Simulation summary

* orthorhombic FeBr$_{2}$ (Pnnm): r²SCAN+U+rVV10 highest magnetic moment on any atom 3.62 μB, magnetization 0.00 T, lowest energy among non-FM spin configurations, referenced to FM -35 meV per magnetic atom [measured: FeBr2 (P-3m1): ordered moment 3.9 μB (for Fe), saturation moment per atom 1.416 μB (in a saturating field, 4.2 K, magnetization above the metamagnetic transition at 3.15 T)]
* tetragonal MnSe (P4/nmm), double counting: following, kelvin: 600: PBEsol+DMFT at 600 K, paramagnetic DMFT spectral gap in the paramagnetic state 2.4 eV, largest long-lived local moment along one axis in paramagnetic DMFT 4.7 μB, highest DMFT-calculated instantaneous local moment along the quantization axis 4.76 μB [measured: MnSe (NaCl type, Fm-3m): band gap 2.5 eV]
* orthorhombic TlCo$_{2}$F$_{6}$ (Imma): r²SCAN+U crystallographic density D$_{x}$ 5.32 g/cc, E$_{compound}$ − E$_{competing}$ phases 60 meV/atom
* CeAl2Si2 (P-3m1): r²SCAN formation energy per atom -0.42 eV atom⁻¹
* triclinic CsMo$_{3}$Te$_{6}$ (P-1), species: O2: r²SCAN+rVV10 exothermicity of the O$_{2}$ uptake reaction 5.91 eV per molecule, O$_{2}$ mass uptake (step 1) 2.0 %
* cubic NaLiBa$_{2}$H$_{6}$ (Fm-3m): r²SCAN atomic volume 13.9 Å3/atom
* trigonal TbThN$_{2}$F (P3m1): r²SCAN atomic volume 15.7 Å3/atom
* hexagonal Lu$_{2}$HfN$_{3}$Cl (P-6m2): DD-r²SCANH with spin-orbit coupling calculated bandgap 2.64 eV